{"formula": "Ta3GaC2", "sg": "P63/mmc", "xc": "r2SCAN", "net magnetization [Bohr magnetons per atom]": 0.00}
{"formula": "Zr5Ge3 (0001)", "sg": "P6_3/mcm", "xc": "the study of adsorption in HSE06 (starting from r2SCAN's structures)", "ΔE_O* (HSE06) [eV]": -3.398}
{"formula": "MgCu2SiS4", "sg": "Pmn2_1", "case": "C in an interstitial position", "xc": "r2SCAN, against HSE06's band edges", "donor transition level below the conduction band minimum [eV]": 2.64, "defect acceptor level above the valence band edge [eV]": 1.80, "depth of the defect's deepest level from the nearer band edge [eV]": 1.26}
{"formula": "CuY2S (010)", "sg": "Cmcm", "xc": "the study of a molecule's splitting in DFT (r2SCAN, on a path from the gas that only a learned potential relaxed)", "remark": "on the Y side of (010)", "r2SCAN H2(g) dissociative chemisorption barrier [eV]": 0}
{"formula": "ZnMg2O3", "sg": "Immm", "xc": "G0W0 from r2SCAN (with r2SCAN's spin-orbit coupling added)", "calculated lowest direct energy gap at the G0W0 level including spin–orbit interaction [eV]": 6.45, "calculated ΔEg (direct minus fundamental, SOC-corrected G0W0) [eV]": 0.73}
{"formula": "CoMgSi2 (110)", "sg": "Cmcm", "xc": "r2SCAN", "remark": "on (110), O next to Mg, H to Co", "r2SCAN H2O* dissociation barrier [eV]": 0.57, "H2O dissociation TS energy (r2SCAN) [eV]": -0.455, "r2SCAN energy of H2O fragments coadsorbed on neighboring sites [eV]": -1.75}
{"formula": "Mn5Si", "sg": "C2/m", "xc": "r2SCAN", "D_calc [g/cc]": 6.12, "signed distance to the hull of all other phases (positive above) [meV/atom]": 71, "cohesive energy [eV per atom]": 3.58, "DOS at the Fermi level [per eV per atom]": 0.76}
{"formula": "CoNbB2 (112)", "sg": "Pnma", "case": "spin-unpolarized", "xc": "PBEsol", "surface energy [J/m²]": 3.36}
{"formula": "ZrMnGe", "sg": "P-62m", "xc": "r2SCAN, quasi-harmonic to first order", "r²SCAN orientation-averaged coefficient of linear thermal expansion at 300 K [×10⁻⁶ K⁻¹]": 9.1, "r2SCAN average linear TEC in the range 300–1000 K [×10⁻⁶ K⁻¹]": 9.5, "r2SCAN-calculated mean Grüneisen constant at 300 K": 1.41, "αV BT (300 K, r²SCAN) [MPa/K]": 3.21}
{"formula": "Mn7Ba16GeO32", "sg": "C2/m", "xc": "r2SCAN+U", "formation enthalpy [eV per atom]": -2.63}
{"formula": "GaCd2AgS4", "sg": "P2", "xc": "r2SCAN", "calculated E_gap [eV]": 1.00, "experiment": "GaCd2AgS4 (Pmn21): band gap = 2.28 eV (single crystal, 297 K, optical absorption edge)"}
{"formula": "NiCo7Si16", "sg": "Fm-3m", "xc": "r2SCAN", "D_calc [g/cc]": 5.09, "signed distance to the hull of all other phases (positive above) [meV/atom]": -2, "cohesive energy [eV per atom]": 5.08, "DOS at the Fermi level [per eV per atom]": 0.31}